Calculated properties

GGA-PBEsol gives TaVCN (Imm2) a K_0 of 325 GPa.

r2SCAN+D3(BJ)-ATM predicts that orthorhombic In2Ga4AlP7 (Imm2) has a m_e* of 0.34 m_0.

When Fe3Se4 (C2/m) at ambient pressure is measured, the volume is 17.70 Å³/atom (diffraction). r²SCAN gives Fe3Se4 (Fd-3m) (at 5 GPa) (remark: doubtful) a V/N of 18.2 Å3/atom.

SCAN predicts that BaZnInSn (R3m) (remark: doubtful: it includes the strain energy of another functional's geometry) has a ΔH_f of -0.41 eV/atom.

As measured, MgMoO4 (C2/m) has an optical gap of 4.97 eV (the energy at which the edge's Urbach tails converge, from 100 to 500 K, by optical absorption, on a single crystal). HSE gives wolframite-type magnesium molybdate (-3.6% biaxial strain in the (001) plane) a calculated direct band gap of 3.997 eV.

GGA-PBEsol predicts that tetragonal SrCdIn2Ge (I4mm) has a lowest optical phonon frequency at Γ (imaginary shown as negative) of 27.41 cm^-1.

r²SCAN gives monoclinic Y3LuGa3B (Cm) (remark: doubtful: the cell and its end members may not have kept one structure) a ΔE_mix vs. Cm Y3LuB4 and Cm Y3LuGa4 of 132.5 meV/atom.

HISS gives tetragonal MoTiAl2 (P4/mmm) (remark: doubtful: differences from other cells or methods may come from unequal k-meshes, smearings or other settings) a lowest optical phonon frequency at Γ (imaginary shown as negative) of 222.6 cm^-1.

HISS gives trigonal TiMnTe4 (P-3m1) (at 1 GPa) a maximum site-projected spin moment of 4.094 μ_B.

r²SCAN predicts that trigonal RbCu3SSe (P3m1) has a lowest optical phonon frequency at Γ (imaginary shown as negative) of 67.72 cm^-1, a direction-averaged optical dielectric constant of 5.173 and a static refractive index n(0) averaged over directions of 2.274.

optB88-vdW gives orthorhombic TaZr2TiN4 (Cmmm) a DOS near E_F (about ±0.2 eV) of 0.427 states/eV per atom.

PET-OMAD-S (machine-learned potential) predicts that tetragonal ordered HgS0.5Te0.5 (I-42d) has a lowest optical phonon frequency at Γ (imaginary shown as negative) of 17.54 cm^-1.

r²SCAN predicts that trigonal HfNbW2N4 (P3m1) has a calculated density of 13.59 g/cm3, an average nearest-neighbor distance of 2.161 Å, an a-axis lattice constant of 2.953 Å, a c lattice constant of 11.25 Å and a mean bond length between the W site and its 6 nearest neighbours of 2.169 Å.

r²SCAN gives tetragonal NaAlTe2 (I4/mcm) a ΔH_f of -0.83 eV/atom.

r²SCAN predicts that tetragonal ordered Mg0.5Zn0.5O (I41/amd) (at 2.5 GPa) has a V/N of 9.4 Å3/atom.

r2SCAN+rVV10 predicts that W4MoAl (P4/mmm) has a ΔH_f of 0.10 eV/atom.

r²SCAN predicts that tetragonal Ba2ScAgO4 (P4/mmm) (remark: without LO-TO splitting) has a maximum zone-center phonon frequency (no LO-TO splitting) of 613 cm^-1.

TPSSh predicts that hexagonal PbZnSSe (P63mc) (at 1 GPa) has a calculated direct band gap of 2.036 eV.

r2SCAN+rVV10 gives orthorhombic Y2Ni2Si (Immm) (on the lattice of Sc2Ni2Si) a DOS near E_F (about ±0.2 eV) of 0.529 states/eV per atom.

PET-OMat-S+D3(BJ) (machine-learned potential) predicts that monoclinic ordered MgSb1.5As0.5 (C2) (remark: doubtful: it relaxed to a cell whose proportions differ from the given one's by over 8%) has a ΔH_f of -0.14 eV/atom.

MS0 gives hexagonal NbPt2 (P6/mmm) (at 12 GPa) a DOS near E_F (about ±0.2 eV) of 1.124 states/eV per atom and a Fermi-surface average of v_F of 4.518 10⁵ m/s.

rMS-RPBEl gives rhombohedral SrCaPt3Zn (R3m) a V/N of 19.3 Å3/atom.

r2SCAN+rVV10 gives hexagonal SnCdSe2 (P63mc) a lowest optical phonon frequency at Γ (imaginary shown as negative) of 17.42 cm^-1.

r²SCAN gives Nb2PtAl3 (Cmmm) (+2% biaxial strain in the (001) plane) a maximum distance from Pt to its first-shell neighbors of 2.952 Å and a lattice strain Δd/d_0 of the (001) planes of -2.462 %.